Calculated properties

crystal & space group & system & measured & method & remark & highest phonon wavenumber at q = 0 (without LO–TO splitting) [1/cm] \\
\hline
MgO & Fm-3m & -1% biaxial strain in the (111) plane & unstrained MgO (rocksalt, Fm-3m): highest zone-centre phonon 401 cm⁻¹ (powder, IR absorption) & PBEsol & without LO-TO splitting & 410 \\